[r²SCAN] SrMgZnGa2 (I-4m2), at 4 GPa: softest optical mode frequency at q = 0 (negative if unstable) = 103.0 cm-1
[HSE] Cs₂AgBiBr₆ (Fm3̄m), +1% isotropic strain within the (001) plane: calculated smallest direct gap = 3.254 eV, total energy per atom referenced to zero strain = 0.668 meV/atom, mean in-plane normal stress in the tension-positive convention = 0.300 GPa [experiment: Cs2AgBiBr6 (Fm-3m): smallest direct gap 2.5 eV (film, optical absorption)]
[GGA-PBEsol] Sr₂Au (Pnnm): density of states within about 0.2 eV of the Fermi energy = 0.582 states/eV per atom
[optB86b-vdW] HgGaAlTe₃Se (P1) (remark: doubtful): me* = 0.11 m_0
[OFR2] MnPd (P4/mmm): atomic volume = 14 Å³ per atom [experiment: volume 14.84 Å³/atom (diffraction)]
[PBEsol+SOC] Fr₄ZnSb₂ (R3̄m): atomic volume = 52 Å³ per atom
[r2SCAN+SOC] La4Cd3Ga (R-3m): enthalpy of formation = -0.4 eV per atom
[r²SCAN] ordered Mg₀.₅Zn₀.₅S₀.₂₅Se₀.₇₅ (P3m1), uniaxially strained by +2% along [112̄0], zero transverse strain (remark: without LO-TO splitting): ω_max(Γ) = 364 cm-1
[GGA-PBEsol] Ni₃S (Cmcm), +1.5% isotropic strain within the (001) plane: softest optical mode frequency at q = 0 (negative if unstable) = 73.77 cm-1
[GGA-PBEsol] LiCuHgSiS₄ (I4̄) (remark: doubtful): harmonic average of the effective mass of holes over crystal directions = 0.796 m_0
[EAM (force field)] TaNi5 (F-43m), +2.4% uniaxial strain along [111], other dimensions held (remark: without LO-TO splitting): ω_max(Γ) = 447 cm-1
[rev-vdW-DF2] S (C222₁), +1.5% isotropic strain within the (001) plane: atomic volume = 25 Å³ per atom [experiment: unstrained S (Fddd): volume 25.78 Å³/atom (diffraction)]